r2SCAN meta-GGA gives YBi3O4Se2 (space group Amm2) (+0.5% biaxial strain in the (001) plane) a frequency of the lowest Γ-point optical mode (negative values denote imaginary frequencies) of 42.30 cm⁻¹, a mean high-frequency relative permittivity of 9.074 and a direction-averaged n(0) of 3.012.
rVV10 gives L12 FeCu3 (remark: not the ground state) a compression modulus of 140 GPa.
DFT (PBEsol) gives fluorite-type PtSn2 (+2.4% equibiaxial strain in (110), other strain components zero) (remark: without LO-TO splitting) a highest-frequency Γ mode without LO–TO splitting of 133 cm⁻¹.
HSE06 hybrid DFT gives Ba2AlTaO6 (space group Fm-3m, No. 225) a ΔH_f of -3.1 eV/atom.
DFT (PBEsol) predicts that BaMgBiBr (space group R-3m, No. 166) has a ΔH_f of -1.3 eV/atom.
HSE06 hybrid DFT predicts that rock-salt MgS (space group Fm-3m) has a calculated band gap E_g of 3.8 eV.
mBEEF gives Rb2AgRhH6 (space group P-3m1, No. 164) (-4.5% equibiaxial strain in (0001), other strain components zero) an energy difference ΔE with respect to the unstrained lattice of 12.67 meV per atom and a half-trace of the in-plane stress tensor (compression negative) of -2.672 GPa.
HSE06 hybrid DFT predicts that delafossite AgAlO2 (space group R-3m, No. 166) ((10-10) in-plane biaxial strain of +0.8%) has an energy difference ΔE with respect to the unstrained lattice of 1.861 meV per atom and a half-trace of the in-plane stress tensor (compression negative) of 3.326 GPa.
DFT (PBEsol) predicts that LaTlSe2 (space group R-3m) has a mean atomic volume of 31 Å³/atom.
r2SCAN meta-GGA predicts that ZrZnCu (space group P-6m2, No. 187) (remark: doubtful) has an in-plane Drude plasma frequency of 3.267 eV.
HSE06 hybrid DFT predicts that KTaAs2 (space group I-42d) has a ΔH_f of -0.3 eV/atom.
r2SCANh gives SrSc2Te4 (space group P2/m, No. 10) a calculated band gap E_g of 1.1 eV.
r2SCAN meta-GGA gives MnGa (space group Pm-3m, No. 221) a crystallographic density D_x of 7.236 g/cm³, a mean nearest-neighbour (NN) spacing of 2.649 Å, an a of 3.058 Å and an average Ga-site bond length (8 nearest neighbors) of 2.649 Å.
r2SCAN meta-GGA predicts that RbCu2AgTeSe (space group Cm) has a m_e* of 0.41 m0.
DFT (PBEsol) gives Rb2MgCdF6 (space group Fm-3m, No. 225) (+2.25% equibiaxial strain in (001), other strain components zero) a frequency of the lowest Γ-point optical mode (negative values denote imaginary frequencies) of 67.42 cm⁻¹, a mean high-frequency relative permittivity of 2.324, a direction-averaged n(0) of 1.524 and a birefringence Δn (n_e − n_o) of -0.001.
optB86b-vdW gives Hf3SSe2Te3 (space group P3m1, No. 156) ((0001) in-plane biaxial strain of -1.5%) a density of states N(E) averaged over approximately E_F ± 0.2 eV of 0.240 states/eV per atom.
PET-OMAD-S (machine-learned potential) gives Si2CSn (space group Fmm2) (-3% biaxial strain in the (010) plane) a mean atomic volume of 18 Å³/atom.
DFT (PBEsol) predicts that Ba2ScHfO6 (space group Fm-3m, No. 225) has a mean atomic volume of 14 Å³/atom.
PBE0 predicts that NaTlFe2Se4 (space group C2, No. 5) (remark: doubtful) has a calculated band gap E_g of 2.3 eV.
r2SCAN+D3(BJ) predicts that Hf2GeS4Se2 (space group Cm, No. 8) (uniaxial [010] strain of -1.5%, laterally clamped) has a frequency of the lowest Γ-point optical mode (negative values denote imaginary frequencies) of 57.72 cm⁻¹.
DFT (PBEsol) predicts that HfZrCu (space group P4/nmm, No. 129) has a ΔH_f of -0.1 eV/atom.
r2SCAN meta-GGA predicts that CaS (space group R3m, No. 160) has a crystallographic density D_x of 2.552 g/cm³, a mean nearest-neighbour (NN) spacing of 2.848 Å, an a of 3.959 Å, a lattice parameter c of 20.75 Å and an average Ca-site bond length (6 nearest neighbors) of 2.866 Å. Experiment gives CaS (oldhamite, Fm-3m) a density of 2.58 g/cm³ (specific gravity).
r2SCAN meta-GGA gives SrLaAu2P2 (space group P-3m1, No. 164) an a of 4.296 Å, a lattice parameter c of 8.579 Å, a crystallographic density D_x of 8.265 g/cm³, a mean nearest-neighbour (NN) spacing of 2.737 Å, a shortest La–neighbor distance in the first coordination shell of 3.207 Å and a distance from lanthanum to the furthest atom in its first coordination sphere of 3.270 Å.
r2SCAN meta-GGA predicts that tetragonal CaWO4 (external pressure of 12 GPa) has a mean atomic volume of 12 Å³/atom. As measured, CaWO4 (I41/a) at ambient pressure has a volume of 13.03 Å³/atom (diffraction).